First-principles data

TlBiSe2 (thallium bismuth diselenide) (R-3m); DFT (r2SCAN); ρ 7.86 g/cm3; E_hull (compound itself excluded from the hull) -49 meV/atom; E_coh 2.86 eV atom⁻¹
BaRe2O8 (barium perrhenate) (I-4); r²SCAN, of the electrons alone, at long wavelengths; n 1.659; birefringence Δn 0.034
MgNbC2O5 (C2/m); DFT (r2SCAN); ε∞ 3.84
KYHgTe3 (Cmcm); r²SCAN+rVV10; net magnetization 0.0 Bohr magnetons per atom
TlCu4Te4 (C2/m); r²SCAN+rVV10; net magnetization 0.0 Bohr magnetons per atom
SrSn2 (P-3m1); DFT (r2SCAN); ρ 5.43 g/cm3; E_hull (compound itself excluded from the hull) 12 meV/atom; E_coh 3.36 eV atom⁻¹; DOS(EF) 0.09 per eV per atom
α-P3N5 (C2/c); hybrid DFT (HSE06); V/N 12 Å3/atom [experiment: P3N5 (Imm2): volume 9.25 Å³/atom (diffraction)]
CaYAlO4 (calcium yttrium aluminate) (Cmcm); DFT (r2SCAN); energy separation to the next band at the valence band maximum 0.26 eV; minimum CB to CB+1 separation ΔE_min around the CBM 1.58 eV; minimum VB1–VB2 splitting over states near the VBM 0.09 eV; energy separation between the CBM and the opposite-spin conduction band edge 0.00 eV; energy separation between the VBM and the opposite-spin valence band edge 0.00 eV